DFT results

| formula | symmetry | case | expt. | method | remark | bulk modulus B [GPa] |
|---|---|---|---|---|---|---|
| AlSSeTl | P4/mmm | - | - | DFT-PBE | - | 52 |
| Hg5S4Se | R3m | - | - | PET-MAD-S 1.6 (machine-learned potential) | - | 52 |
| Al2P7Sc5 | C2/m | - | - | SevenNet-l3i5 (machine-learned potential) | - | 99 |
| Al4As3Bi | P3m1 | - | - | SevenNet-l3i5+D3(BJ) (machine-learned potential) | - | 60 |
| Al7As2N2P3 | Imm2 | - | - | GFN1-xTB (tight binding) | - | 73 |
| cubic perovskite magnesium metastannate | - | - | - | DFT-PBEsol | - | 153 |
| C3Ge2Si5 | Imm2 | - | - | PET-MAD-S 1.6 (machine-learned potential) | - | 140 |
| Au2SnTe3 | Imm2 | - | - | PET-MAD-S 1.6 (machine-learned potential) | - | 49 |
| RuNi2Si6 | I4/mmm | - | - | PET-OMat-S (machine-learned potential) | - | 155 |
| Ca3AsI3 | Pm-3m | - | - | DFT (r2SCAN) | - | 33 |
| AlAs5Ga6Sb2 | Cm | - | - | PET-OMAD-S (machine-learned potential) | - | 58 |
| Au3Al | Pm-3m | - | - | PET-OMAD-S (machine-learned potential) | - | 144 |
| InGa2Sb3 | P3m1 | - | - | DFT (LDA) | - | 52 |
| AuMgPt4 | P-6 | - | - | SevenNet-0 (machine-learned potential) | - | 182 |
| AlGaNP | P3m1 | - | - | DFT-PBE | - | 106 |
| c-zirconium(IV) oxide | - | - | ZrO2 (cubic, Fm-3m): bulk modulus 239 GPa (film, nanostructure, nanocrystalline, 5-10 nm grains, stabilizer-free, derived from indentation, nanoindentation) | MACE-MPA-0 (machine-learned potential) | - | 231 |
| CaCoFeP2 | I-4m2 | - | - | PET-OMat-S (machine-learned potential) | - | 69 |
| C2N4Nb3Zr3 | P4mm | - | - | PET-MAD-S 1.6 (machine-learned potential) | - | 214 |
| antifluorite dilithium selenide | Fm-3m | - | - | r2SCAN+D3(BJ) | - | 37 |
| Cu2MnSn | Ama2 | - | - | PET-OMat-S (machine-learned potential) | not the ground state | 83 |
| Be2IP | P3m1 | - | - | PET-OMat-S+D3(BJ) (machine-learned potential) | - | 42 |
| chalcopyrite LiGaTe2 | I-42d | - | - | DFT-PBEsol | - | 29 |
| BiMg2Rb2Sb | P4mm | - | - | DFT-PBE | - | 19 |
| C2MoZr | P4/mmm | - | - | DFT-PBEsol | - | 289 |
| N3Sc2Y | P-3m1 | - | - | PET-OMat-S (machine-learned potential) | - | 177 |
| B4 magnesium monosulfide | - | - | MgS (Fm-3m): bulk modulus 78.9 GPa (powder, high-pressure equation of state) | DFT (r2SCAN) | - | 60 |
| Br3Cs2Na | P-3m1 | - | - | PET-MAD-S 1.6 (machine-learned potential) | - | 15 |
| BiO6PbSb | P312 | - | - | DFT-PBE | - | 78 |
| LiCo2Sn | Fm-3m | on the lattice of LiPd2Sn | - | MACE-MPA-0 (machine-learned potential) | - | 42 |
| Cl3Co2N3Sc2 | P-6m2 | - | - | SevenNet-l3i5 (machine-learned potential) | not the ground state | 90 |
| Cd3HgS3Se | P3m1 | - | - | PET-OMat-S+D3(BJ) (machine-learned potential) | - | 55 |
| N8Si3Zr3 | C2 | - | - | MACE-MPA-0 (machine-learned potential) | - | 141 |